According to optPBE-vdW, Pb2Mn2S3Te [Pm] has a formation energy of -0.5 eV/atom. According to r²SCAN, Ge2 Hf1 O8 Ti1 [I4̄] has a formation energy of -2.6 eV/atom. According to SG4, Al3B3As4Sb2 [P3m1] has a formation energy of 0.2 eV/atom. At the SevenNet-0 (machine-learned potential) level, TiPtNi2 [Cmcm] shows a formation energy of -0.7 eV/atom. At the LDA level, yttrium(III) oxide [P6₃/mmc] shows a formation energy of -3.8 eV/atom. Measurements on Y2O3 (C) find a formation enthalpy of -1905.3 kJ/mol, or -3.9494 eV/atom (298 K). According to r²SCAN, Y3CuAl3Sn2 [P-62m] has a formation energy of -0.6 eV/atom. At the LDA level, Fe1 Pt3 [P4/mmm] shows a formation energy of -0.2 eV/atom. In experiments on Fe1 Pt3 (Pm-3m), the formation enthalpy is -82.6 kJ/mol (give or take 0.024). According to LDA, Bi4S3OCl4 [P3m1] (remark: doubtful: it includes the strain energy of another functional's geometry) has a formation energy of -0.8 eV/atom. At the SevenNet-0 (machine-learned potential) level, YInO3 [Pnma] shows a formation energy of -2.6 eV/atom. According to vdW-DF2, tungsten tetrachloride oxide [I4] has a formation energy of -1.5 eV/atom. As measured, it has a formation enthalpy of -671.1 kJ/mol (tetragonal, 298 K). At the PET-MAD-S 1.6+D3(BJ) (machine-learned potential) level, Cd2 Hg1 S6 Zn3 [P3m1] shows a formation energy of -0.8 eV/atom. At the vdW-DF-C09 level, Cr1 Mo2 Na3 O6 [C2/m] (remark: not the ground state; doubtful: it includes the strain energy of another functional's geometry) shows a formation energy of -2.0 eV/atom.